Sc5AlN6 in P-3m1
functional: DFT (PBEsol)
formation energy per atom: -1.92 eV atom⁻¹

WPI in P-6m2
functional: DFT-LDA
formation energy per atom: 0.11 eV atom⁻¹

CdS in P-6m2
functional: DFT-LDA
formation energy per atom: -0.39 eV atom⁻¹
experiment: CdS (P63mc): formation enthalpy -155 kJ/mol (298 K)

BiSbS3 in C2/m
functional: PBE+D3(BJ)
formation energy per atom: -0.36 eV atom⁻¹

PtZn in P63/mmc
functional: DFT-LDA
formation energy per atom: -0.10 eV atom⁻¹

Ag2CdGeSe4 in Aem2
functional: r2SCAN meta-GGA
remark: doubtful: it includes the strain energy of another functional's geometry
formation energy per atom: -0.36 eV atom⁻¹

Bi2SeTe2 in R3m
functional: SCAN
remark: doubtful: it includes the strain energy of another functional's geometry
formation energy per atom: -0.19 eV atom⁻¹
experiment: Bi2SeTe2 (R-3m): formation enthalpy -102 kJ/mol, or -0.211 eV per atom (at 298 K, by electromotive force measurements)

ZrWN2 in P-6m2
functional: MS2
remark: doubtful: it includes the strain energy of another functional's geometry
formation energy per atom: -0.76 eV atom⁻¹

Rb2DyCuCl6 in Fm-3m
functional: SevenNet-l3i5 (machine-learned potential)
formation energy per atom: -1.82 eV atom⁻¹

GdNi3B in Pm-3m
functional: MACE-MPA-0 (machine-learned potential)
formation energy per atom: -0.38 eV atom⁻¹

Hg4ZnSeTe4 in I-4
functional: rev-vdW-DF2
remark: doubtful: it includes the strain energy of another functional's geometry
formation energy per atom: -0.15 eV atom⁻¹

CuBiSe2 in R-3m
functional: DFT-LDA
formation energy per atom: -0.15 eV atom⁻¹
experiment: CuBiSe2 (phase not stated): formation enthalpy -0.2744 eV/atom (298 K, EMF)

Sn7Ge3C2 in P3m1
functional: DFT (PBE)
formation energy per atom: 0.51 eV atom⁻¹

IrAg2CuAl2 in P-4m2
functional: revPBE
formation energy per atom: -0.09 eV atom⁻¹

Sn3GeO4 in Cm
functional: DFT-LDA
remark: doubtful: it includes the strain energy of another functional's geometry
formation energy per atom: -1.34 eV atom⁻¹

Al2AsP in R3m
functional: PBEsol+D3(BJ)
formation energy per atom: -0.44 eV atom⁻¹